crystal; symmetry; case; method; remark; result; expt.
AcOBr(100) surface; P4/nmm; slab thickness = 6.4 Å; PBEsol; -; electron affinity 1.7 eV; -
NiYSi; I4_1md; neutral vacancy on the nickel sublattice, 30-atom supercell, referenced to the pure elements; MACE-MPA-0 (machine-learned potential); -; defect formation energy 1.6 eV; -
ZnSiO3; R32; neutral vacancy on the oxygen sublattice (2-fold site), calculated in a cell of 40 atoms; r²SCAN; -; "mean outward shift of the defect site's first shell of neighbours 0.138 Å; largest shift of a host atom 0.281 Å"; -
Zr2PtNi; Pmn21; -; PBEsol; -; "density of states within about 0.4 eV of the Fermi level 0.816 states/eV per atom; shear modulus (Hill average) 42.08 GPa; Young's modulus (Hill average) 116.3 GPa; highest zone-centre vibration of the computed cell 216.7 cm⁻¹; Poisson's ratio (Hill average) 0.382; longitudinal speed of sound in a polycrystal 4.618 km/s"; -
rock-salt PbSe; -; -; HISS; -; computed band gap 0.9 eV; band gap 0.28 eV (direct)
PdEuP(11-20) surface; P6_3/mmc; slab thickness = 6.2 Å; PBEsol; -; "spin polarisation near the Fermi level 62.85 %; largest spin moment on one atom 6.675 μB"; -
Al3In2Sb5; I-4m2; -; r²SCAN; -; "computed widest gap near the Fermi level 1.118 eV; computed gap between filled and empty levels 1.118 eV"; -
CsLi3Ta3NbS12; R-3; -; PBEsol; -; energy of formation -1.0 eV/atom; -
Hf2PSe; R3m; -; rSCAN; -; density of states within about 0.4 eV of the Fermi level 0.542 states/eV per atom; -
Cu2RuBa3O9; P-3m1; neutral vacancy on the oxygen sublattice (next to 1 Cu and 1 Ru), 30-atom supercell, referenced to the pure elements; MACE-MPA-0 (machine-learned potential); -; defect formation energy 0.9 eV; -
Zn3Pd2PtZr3(10-10) surface; P-62m; slab thickness = 18.5 Å; LDA; -; work function 3.7 eV; -
CdSbO2Cl(110) surface; P2_1/m; slab thickness = 13.2 Å; SG4; -; electron affinity 3.7 eV; -
InGa2Te3; Cm; -; PET-OMat-S+D3(BJ) (machine-learned potential); -; "shear modulus (Hill average) 13.60 GPa; Young's modulus (Hill average) 34.14 GPa; Poisson's ratio (Hill average) 0.256"; -
MnAl; P4/mmm; Hg substituting for Al, 1 in 16; HSE06; doubtful: it includes the strain energy of another functional's geometry; substitution energy 0.6 eV; -
Cs3PoSe; P-6; antimony at the polonium position (site 2 of 2), substituted fraction x = 1/6; LDA; -; "net spin moment of the cell 1 μB; largest spin moment on one atom 0.698 μB"; -
KC2N5H4O6; P1; -; SevenNet-l3i5+D3(BJ) (machine-learned potential); doubtful: it relaxed to a cell whose proportions differ from the given one's by over 8%; "shear modulus (Hill average) 5.56 GPa; Young's modulus (Hill average) 14.86 GPa; Poisson's ratio (Hill average) 0.338"; -
PtIr2; P-3m1; -; PET-OMAD-S (machine-learned potential); -; volume 14 Å³/atom; -
Sr4PbSe5; I4/m; (100) surface, 9.8 Å film; PBEsol+D3; -; electron affinity 2.0 eV; -
PdRbCsSe2(100) surface; Imm2; slab thickness = 7.6 Å; HSE06; -; computed band gap 1.0 eV; -
InAl4As3Sb2; Cm; (010) surface, 4.2 Å film; HSE12; doubtful: it includes the strain energy of another functional's geometry; surface energy 0.5 J/m2; -
USbTe(100) surface; P4/nmm; slab thickness = 10.6 Å; LDA; -; "density of states within about 0.2 eV of the Fermi level 3.041 states/eV per atom; spin polarisation near the Fermi level 92.23 %; largest spin moment on one atom 2.386 μB"; -
AgPt2Ru3; Cm; -; PBEsol; -; lowest optical phonon at the zone centre (negative if imaginary) 72.07 cm⁻¹; -
Nb2Fe2O7(010) surface; C2/m; slab thickness = 8.1 Å; r2SCAN+rVV10; -; electron affinity 4.1 eV; -
InTi4GeC2; P-6m2; neutral vacancy on the indium sublattice, calculated in a cell of 32 atoms; HISS; -; density of states within about 0.4 eV of the Fermi level 0.362 states/eV per atom; -
HgP2; P63/mmc; -; MACE-MPA-0 (machine-learned potential); without LO-TO splitting; top optical phonon 389 cm-1; -
V2Ba2O7; C2/m; -; B3LYP; -; "computed widest gap near the Fermi level 5.154 eV; computed gap between filled and empty levels 5.154 eV"; V2Ba2O7 (P-1): band gap 3.09 eV (powder, UV-visible absorption edge)
Mg2SiGePAs3; P1; -; B1WC; -; computed band gap 2.0 eV; -
MoNbS2Se2; Cm; nanosheet, number of layers: 1; TM; -; density of states within about 0.2 eV of the Fermi level 0.545 states/eV per atom; -
TiZrSi; P4/nmm; neutral zirconium-on-titanium antisite, calculated in a cell of 24 atoms; r²SCAN; -; "mean outward shift of the defect site's first shell of neighbours 0.051 Å; largest shift of a host atom 0.053 Å"; -
NaSO2Br; P2_1/m; -; r²SCAN; doubtful: it relaxed to a cell whose proportions differ from the given one's by over 8%; "transverse speed of sound in a polycrystal 1.225 km/s; elastic Debye temperature 148.5 K"; -
NaHgF3; R3c; (11-20) surface, 8.8 Å film; HSE06; -; computed smallest direct gap 3.973 eV; -
Pb2CdSnS4; Pmm2; neutral S vacancy (site 2 of 4), 32-atom cell, from the pure elements; r²SCAN; -; defect formation energy 2.6 eV; -